Crystal & Symmetry & Case & Functional & Remark & Result & experiment \\
\hline
CdS & Imm2 & - & HSE06 & - & computed band gap 1.92 eV & CdS (greenockite, P63mc): band gap 2.4 eV \\
Al₃In₂As₅ & Pmn2₁ & - & HSE06 & - & computed band gap 1.29 eV & - \\
Ir₂Si₃ & P3̄m1 & - & r2SCAN & - & formation energy -0.45 eV per atom & - \\
ZnGaPS & Pmn21 & - & r2SCAN & - & formation energy -0.74 eV per atom & - \\
Ag₃S₄O₁₆ & P1̄ & - & r2SCAN & the magnetic order is undecided & largest atomic moment 0.47 μB; magnetisation 0.04 T; lead of parallel spins over the best other order -1 meV per magnetic atom & - \\
TlHg₅K₉Te₅ & I4̄ & - & r2SCAN+rVV10 & - & density 5.35 g/cm³; energy above competing phases 17 meV/atom; cohesive energy 2.18 eV/atom & - \\
CoLi₅N₃ & Pmmn & - & r2SCAN & - & computed least direct gap 0.51 eV & - \\
TaLi₃Te₄ & I4̄3m & (100) facet, slab: large & learned potential, on a structure that it relaxed and DFT didn't & - & adsorption energy of H by a learned potential, on a structure that it relaxed and DFT didn't 0.93 eV; adsorption energy of S by a learned potential, on a structure that it relaxed and DFT didn't -0.16 eV; adsorption energy of H less that of S by a learned potential, on a structure that it relaxed and DFT didn't 1.10 eV & - \\
Ba₃O₅C & I4/mcm & - & r2SCAN & - & formation energy -2.53 eV per atom & - \\
half-Heusler SnCoTa & - & - & r2SCAN & - & net magnetic moment 0.00 μB per atom & - \\
SnTiF₈ & Cmmm & - & r2SCAN+rVV10 & - & density 4.35 g/cm³; energy above competing phases 24 meV/atom; cohesive energy 4.69 eV/atom & - \\
AlP & Pbca & gap: HSE06, wavelength: 589, thickness: 500 & r2SCAN with independent particles and HSE06's gap, at 589 nm & - & refractive index at 589 nm, if that lies below the direct gap 2.87; birefringence at 589 nm, if that lies below the direct gap 0.049 & - \\
GaZn₂SbN₄ & P3̄m1 & - & r2SCAN+rVV10 & - & shear modulus 85 GPa; Young's modulus 222 GPa & - \\
Pd₄AsS₇ & P1 & - & r2SCAN & - & density 5.35 g/cm³; energy above competing phases 43 meV/atom; cohesive energy 3.65 eV/atom; states at Fermi level 0.20 per eV per atom & - \\
Ti₂ScCuS₆ & I4₁/amd & - & r2SCAN & - & shear modulus 36 GPa; Young's modulus 94 GPa & - \\
Ni₂ThSi₂ & I4/mmm & - & r2SCAN & - & density 8.54 g/cm³; energy above competing phases 14 meV/atom; cohesive energy 5.77 eV/atom; states at Fermi level 0.50 per eV per atom & density 8.49 g/cm³ (ThCr2Si2 type, X-ray density, X-ray diffraction) \\
Sn₄Cd₄AgRh₄Li₃ & P4̄2m & - & r2SCAN+rVV10 & - & bulk modulus 108 GPa & - \\
Cu6Sn5 & C2/c & (510) surface & RPBE & - & surface energy 0.63 J/m² & - \\
Sc₂AgLiSe₂S₂ & R3̄m & - & HSE06 & - & volume 20.0 Å³ per atom & - \\
Ti6Al2Sn2N3 & R-3m & (0001) surface & r2SCAN & - & work function 4.82 eV & - \\
scheelite-type MoSrO₄ & - & hydrogen at an interstitial site & r2SCAN+U & - & binding energy of one added H atom -0.67 eV; volume that one added H atom takes up 3.0 Å³; change of the cell's net moment with one H atom added 1 μB & - \\
CrVO4-type VInO₄ & - & - & HSE06 & - & volume 13.6 Å³ per atom & volume 13.53 Å³/atom (diffraction) \\
Ti4Ga2C3 & R-3m & - & r2SCAN & - & formation energy -0.82 eV per atom & - \\
LiNbO3-type ZnSnO3 & R3c & - & r2SCAN & - & formation energy -1.74 eV per atom & - \\